Calculations on L12 ScAl3 with r2SCAN+rVV10 yield a mean atomic volume of 17 Å3/atom.
Calculations on monoclinic Cu2Si2S5 in C2 with r2SCAN+rVV10 yield a mean atomic volume of 18 Å3/atom.
Calculations on rhombohedral SrLaBrF4 in R3m with r2SCAN+D3 yield a mean atomic volume of 18 Å3/atom.
Measurements on K2ZnF4 (I4/mmm) find a volume of 15.42 Å³/atom (diffraction). With r2SCAN meta-GGA, we obtain for orthorhombic K2ZnF4 in Pbam a mean atomic volume of 16 Å3/atom.
With r2SCAN+rVV10, we obtain for tetragonal ThSnSb3 in P4/nmm a mean atomic volume of 29 Å3/atom.
With r2SCAN meta-GGA, we obtain for BaGd2O4 in Pnma a mean atomic volume of 16 Å3/atom.
Calculations on Cs2CaMgCl6 in P4/mmm with r2SCAN+rVV10 yield a mean atomic volume of 28 Å3/atom.
With r2SCAN meta-GGA, we obtain for tetragonal LuNiSi3 in I4mm a mean atomic volume of 15 Å3/atom.